Calculated properties

FeNi4Zn3 (P4/mmm) by WC -> density of states N(E) averaged over approximately E_F ± 0.2 eV 0.525 states/eV per atom, spin polarization near the Fermi level -30.66 %, maximum local spin moment 2.707 Bohr magnetons
WO3 (P-42_1m), +1.5% biaxial strain in the (110) plane by PBEsol (remark: doubtful) -> m_e* 0.31 m_0 [measured: unstrained WO3 (P21/c): electron mass = 0.9 m_e (298 K, approximate value)]
MnCo2Al (P4_2/mmc) by PBEsol -> V/N 11.2 Å³/atom
Nb2Al3 (Cmcm) by PET-MAD-S 1.6 (machine-learned potential) -> ΔH_f -0.32 eV atom⁻¹
NiGe2 (Cmce) by rSCAN -> density of states N(E) averaged over approximately E_F ± 0.4 eV 0.354 states/eV per atom
Pd6In2BiSb (P-6m2) by MACE-MPA-0 (machine-learned potential) -> bulk modulus B_0 96 GPa
VC (P63/mmc), started as wurtzite by WC (remark: doubtful: it includes the strain energy of another functional's geometry) -> ΔH_f -0.35 eV atom⁻¹ [measured: VC (Fm-3m): formation enthalpy = -101.78 kJ/mol (298 K)]
AuCu (Pm-3m) by EAM (force field) -> V/N 14.5 Å³/atom [measured: AuCu (P4/mmm): volume = 14.39 Å³/atom (diffraction)]
Al7P6Sb (Cm), +1.5% uniaxial strain along [010], other dimensions held by PBEsol -> calculated lowest direct band-gap energy E_dir 0.594 eV
SbN9 (R-3) by LDA -> calculated lowest direct band-gap energy E_dir 2.380 eV
ordered LaTa0.5Nb0.5O4 (C2), +0.8% biaxial strain in the (100) plane by r2SCAN -> m_e* 2.68 m_0
Ti6MnSb2 (P-62m) by r2SCAN -> density of states N(E) averaged over approximately E_F ± 0.2 eV 1.010 states/eV per atom
Gd3Cd7 (Cmmm) by MACE-MPA-0 (machine-learned potential) -> bulk modulus B_0 49 GPa
HfZr2Mg3 (I4/mmm) by r2SCAN -> V/N 21.5 Å³/atom
orthorhombic CsPbBr3, -1.5% biaxial strain in the (010) plane, other dimensions held by r2SCAN -> directionally averaged hole effective mass (harmonic mean) 1.447 m_0, total energy per atom referenced to zero strain 2.150 meV per atom, mean in-plane stress σ_∥ (positive = tensile) -0.555 GPa [measured: unstrained CsPbBr3 (Pnma): hole mass = 0.26 m_e (angle-resolved photoelectron spectroscopy)]
TiCu3Al (Cmcm) by SG4 -> calculated bandgap 0.00 eV
Nb5VCoAg (Pmm2) by LDA -> density of states N(E) averaged over approximately E_F ± 0.2 eV 1.101 states/eV per atom
PdNi3Au3In3 (P3m1), -0.8% biaxial strain in the (0001) plane by r2SCAN -> a 4.290 Å, lattice constant c 10.73 Å, ρ_calc 11.82 g/cm^3, average nearest-neighbor distance ⟨d_NN⟩ 2.584 Å, shortest Pd–X distance (X in the first shell) 2.588 Å, longest Pd–X distance (X = first-shell neighbor) 2.924 Å
HfSn2S2Se4 (Cm) by LC-ωPBE -> calculated bandgap 5.76 eV
Ni2MnGa (I4/mmm) by PBEsol -> a 3.733 Å, lattice constant c 6.663 Å, ρ_calc 8.656 g/cm^3, average nearest-neighbor distance ⟨d_NN⟩ 2.502 Å, shortest Mn–X distance (X in the first shell) 2.502 Å, longest Mn–X distance (X = first-shell neighbor) 2.640 Å [measured: a = 3.852, c = 6.58 Å (non-modulated tetragonal martensite); Ni2MnGa (L21, Fm-3m): density = 8.09 g/cm³ (powder, X-ray density from cell 5.835 A, X-ray diffraction)]
K4CuAgSbBi (Cm) by PET-OMAD-S (machine-learned potential) -> V/N 33.0 Å³/atom
BeAg2GeTe4 (Ama2) by PET-MAD-S 1.6 (machine-learned potential) -> lowest optical phonon frequency at Γ (imaginary shown as negative) 24.96 cm⁻¹
Ba3Mg2Cu2Bi4 (P-3m1) by PBE0 -> V/N 32.3 Å³/atom
Hg2MgTe3 (I4/mmm) by PBEsol -> density of states N(E) averaged over approximately E_F ± 0.2 eV 0.378 states/eV per atom, Hill-averaged shear modulus G_H 22.45 GPa, Hill Young's modulus E_H 59.15 GPa, c11 91.59 GPa, c12 53.88 GPa, c13 31.02 GPa